Computed values

Cs2RbAlCl6 in Fm-3m, neutral Rb interstitial, 30-atom cell, from the pure elements by DFT-HSE06 => defect formation energy 1.4 eV
Rh$_5$CoAl$_4$(110) in No. 123, slab thickness = 6.3 Å by vdW-DF => electron work function 4.6 eV
BiAlO$_3$, (001)-oriented film, ≈10-Å-thick layer with the outermost Bi substituted by Y, indices in the ordered crystal's lattice basis by mBEEF => ionization potential 6.1 eV
Sr$_2$Ni$_3$ in No. 164 by DFT-PBEsol (remark: without LO-TO splitting) => highest-frequency Γ mode without LO–TO splitting 274 cm-1
diamond cubic tin, point defect $\mathrm{Nb_{Sn}}$, 3.12% Nb doping by DFT-r2SCAN => N(E) within ~0.4 eV of E$_F$ 0.227 states/eV per atom
Sr$_5$Ga$_9$ in No. 12, point defect $\mathrm{V_{Ga}}$[0] (3-fold site), 42-atom host supercell, Sr-rich regime by r²SCAN+rVV10 => defect formation energy 1.1 eV
Ba2Pt2In in C2/c, (010) surface, 9.3 Å film by DFT-r2SCAN => N(E) within ~0.2 eV of E$_F$ 0.514 states/eV per atom
corundum-type vanadium(III) oxide, point defect $\mathrm{In_{V}}$, 1 of 16 replaced by DFT-r2SCAN => N(E) within ~0.4 eV of E$_F$ 0.433 states/eV per atom, spin polarization ratio near the Fermi energy 99.41 %, total spin moment m$_s$ of the cell 30 Bohr magnetons, maximum local spin moment 1.704 Bohr magnetons
LaBrI2 in P21/m, (001) surface, 7.5 Å film by DFT-HSE06 => conduction band minimum below the vacuum level 3.3 eV
YZr$_2$Pd$_9$ in No. 123 by DFT-HSE06 => N(E) within ~0.4 eV of E$_F$ 0.105 states/eV per atom
MgAl$_2$GeO$_6$ in No. 15, point defect $\mathrm{Au_{Mg}}$, 1 of 4 replaced by DFT-HSE06 => computed largest spacing between adjacent energy levels near the Fermi level 2.262 eV, computed E$_{LUMO}$ − E$_{HOMO}$ 1.980 eV, total spin moment m$_s$ of the cell 1 Bohr magnetons, maximum local spin moment 0.524 Bohr magnetons
KPbBr$_3$ (potassium lead tribromide) in No. 63 by PET-MAD-S 1.6 (machine-learned potential) => ΔH$_f$ -1.6 eV/atom
BaAg$_2$GeSe$_4$ in No. 23 by DD-RSH-CAM => computed largest spacing between adjacent energy levels near the Fermi level 1.390 eV, computed E$_{LUMO}$ − E$_{HOMO}$ 1.390 eV; vs experimental value: band gap = 1.57 eV (298 K, diffuse reflectance)
CuFeCoSn$_2$ in No. 51 by DFT-r2SCAN => N(E) within ~0.4 eV of E$_F$ 0.629 states/eV per atom, spin polarization ratio near the Fermi energy -46.41 %, maximum local spin moment 2.570 Bohr magnetons
MgSc$_6$Cu$_5$(010) in No. 65, slab thickness = 20.8 Å by DFT-r2SCAN => electron work function 3.5 eV
Ca$_4$Ag$_2$AuBi in No. 166 by DFT-HSE06 => N(E) within ~0.4 eV of E$_F$ 0.414 states/eV per atom, G$_H$ 18.09 GPa, VRH-averaged elastic modulus E 46.75 GPa, second-order elastic constant C$_{11}$ 69.84 GPa, second-order elastic constant C$_{12}$ 28.80 GPa, second-order elastic constant C$_{13}$ 24.70 GPa
TiMnPd6 in P4/mmm by DFT-r2SCAN => N(E) within ~0.4 eV of E$_F$ 0.697 states/eV per atom, spin polarization ratio near the Fermi energy 0.11 %, maximum local spin moment 4.191 Bohr magnetons
Hf$_2$Au$_3$(100) in No. 129, slab thickness = 8.8 Å by DFT (LDA) => N(E) within ~0.2 eV of E$_F$ 0.583 states/eV per atom
Pd7Au6Sn3 in P4/mmm, neutral C interstitial, 32-atom cell, from the pure elements by PET-OMat-S (machine-learned potential) (remark: doubtful: the cell's symmetry or starting geometry may have kept it from a lower structure) => defect formation energy 4.0 eV
PdZn$_8$ in No. 139, point defect $\mathrm{Ag_{Zn}}$ (next to 2 Pd and 10 Zn), 1 of 24 replaced by WC => N(E) within ~0.4 eV of E$_F$ 0.239 states/eV per atom
Y$_3$InIr$_4$O$_{14}$ in No. 166 by DFT-HSE06 => ΔE$_{mix}$ vs. Fd$\bar{3}$m Y$_2$Ir$_2$O$_7$ and Fd$\bar{3}$m In$_2$Ir$_2$O$_7$ -20.64 meV/atom
Nb$_2$Pd$_9$Sb in No. 123, point defect $\mathrm{Pd_{Nb}}$[0], supercell size: 24 atoms, reference: pure elements by r²SCAN-L (remark: doubtful: it includes the strain energy of another functional's geometry) => defect formation energy 0.3 eV
MoCo$_2$ in No. 63 by DFT-PBEsol (remark: without LO-TO splitting) => highest-frequency Γ mode without LO–TO splitting 294 cm-1
TaSiC2 in P-4m2, Nb substituting for Ta, 1 in 8 by DFT (LDA) (remark: doubtful: it includes the strain energy of another functional's geometry) => ΔE$_{sub}$ 0.3 eV